First-principles data

## tetragonal Mo6TaTi in P4/mmm
EAM (force field) results
volume: 16.0 Å³/atom

## rhombohedral VOF in R-3m
LDA results
volume: 9.1 Å³/atom

## cubic In6IrGe2O8 in Fm-3m
PBE results
volume: 15.8 Å³/atom

## Pb2SSe in Pmm2, +1% uniaxial strain along [010]
PET-OMAD-S (machine-learned potential) results
volume: 27.4 Å³/atom

## orthorhombic HfO2 in Pbcn
PBEsol results
volume: 12.1 Å³/atom
measured: HfO2 (P21/c): volume = 11.53 Å³/atom (diffraction)

## tetragonal ordered Sn1.5Ge0.5C in I-4m2, -1% uniaxial strain along [110]
PBE+D3(BJ) results
volume: 19.7 Å³/atom

## trigonal HgSiNP in P3m1
r²SCAN+rVV10 results
volume: 17.1 Å³/atom

## monoclinic Sn6S5Se in P2/m
r2SCAN results
volume: 25.0 Å³/atom

## trigonal Bi2Mg2Ca in P-3m1
PET-MAD-S 1.6 (machine-learned potential) results
volume: 30.4 Å³/atom
measured: volume = 29.57 Å³/atom (173 K, diffraction)

## tetragonal ordered Ga0.25Al0.75N in P-4m2, -2.4% biaxial strain in the (110) plane
PBEsol results
volume: 10.4 Å³/atom

## Cd6Se5Te in R3
bond-order (force field) results
volume: 28.5 Å³/atom

## rhombohedral AgNi in R-3m, +3% biaxial strain in the (11-20) plane
PBE results
volume: 14.9 Å³/atom